When monoclinic InSe (space group C2/m) (+2.25% biaxial strain in the (010) plane, other dimensions held) is calculated with r²SCAN+rVV10, the calculated smallest direct gap is 1.325 eV. Measurements on unstrained InSe (hexagonal layered) find a smallest direct gap of 1.4 eV.

When tungsten molybdenum sulfide (W$_3$MoS$_8$) (space group Pmm2) is calculated with PBE+D3(BJ), the calculated smallest direct gap is 1.434 eV. In the lab, Mo0.25W0.75S2 (alloy, P63/mmc) shows a band gap of 2.27 eV (1 layer, 300 K, scanning tunnelling spectroscopy).

When magnesium lanthanum titanium oxide (MgLa$_2$TiO$_6$) (space group P2$_1$/c) is calculated with PBE, the calculated smallest direct gap is 3.233 eV.

We ran HSE06@PBE on W$_2$TeO$_9$ (space group Cmmm) (-3.6% uniaxial strain along [001], other dimensions held) and found that its calculated smallest direct gap is 3.076 eV.

When indium aluminum selenide (InAlSe$_3$) (space group Cm) is calculated with HSE06@PBE, the calculated smallest direct gap is 1.631 eV.

We ran HSEsol on YScO$_3$ (yttrium orthoscandate) (space group R32) and found that its calculated smallest direct gap is 6.148 eV.

When CsKMgSe2 (space group P-4m2) is calculated with LDA, the calculated smallest direct gap is 1.718 eV.

When a 2D slab of tungsten molybdenum selenide (WMoSe$_4$) (+2.25% uniaxial strain along a shortest lattice vector, other dimensions held) is calculated with GFN1-xTB (tight binding), the calculated smallest direct gap is 1.501 eV.